Computed values

scheelite-type YVO4 [I41/a] | DFT-r2SCAN | magnetization M 0.00 μ_B/atom
intermetallic Sr₂Pd₄Zn₅ [Fmmm, #69] | DFT-r2SCAN | magnetization M 0.00 μ_B/atom
Ni3Ti-type ZrPt₃ | DFT-r2SCAN | atomic volume 16.3 Å³/atom [experiment: ZrPt3 (Pm-3m): volume 15.88 Å³/atom (diffraction)]
As₂I₄ [P-1, #2] | r²SCAN+rVV10 | atomic volume 38.2 Å³/atom
CoNbO₄ (cobalt niobium oxide) [C2/m, #12] | DFT-r2SCAN | average voltage vs. Li down to 0.05 V 1.33 V | lithium storage capacity with a lower cutoff voltage of 0.05 V 993 mAh/g | volume expansion on discharge to 0.05 V vs. Li metal 78 %
quadruple perovskite YMn₃Al₄O₁₂ | r²SCAN+U | K0 229 GPa
SrCaYRuO₆ [P2₁, #4] | DFT-HSE06 | calculated electronic band gap 2.45 eV
AlN (aluminum nitride) | DFT-HSE06 | ΔHf -1.51 eV per atom [experiment: formation enthalpy -318.4 kJ/mol (wurtzite, 300 K)]
GdCoAl4 [Pmma] | DFT-r2SCAN | D_calc 5.28 g/cm³ | decomposition energy (negative if stable) 0 meV/atom | crystal binding energy relative to isolated atoms 4.36 eV per atom | DOS(EF) 0.22 per eV per atom
intermetallic YCo₃Ni₂ [P6/mmm, #191], (11-20)-oriented surface | DFT-r2SCAN | WF 3.88 eV
intermetallic GdCoGa₂ [Cmmm, #65] | PBEsol+DMFT at 600 K with a fixed double counting, paramagnetic | charge gap of the paramagnetic DMFT solution 0.0 eV | mass enhancement m*/m from DFT+DMFT 1.27 | Sommerfeld parameter γ per f.u. in dynamical mean-field theory (DMFT) 10.4 mJ/(mol K²) | largest DMFT instantaneous local moment m_inst along the spin quantisation axis 1.44 μB | largest persistent on-site moment along one axis in the paramagnetic DMFT solution 0.24 μB
NiTeO₄ [P2₁/c, #14], (010)-oriented surface | r²SCAN+U | surface energy per unit area 1.16 J m-2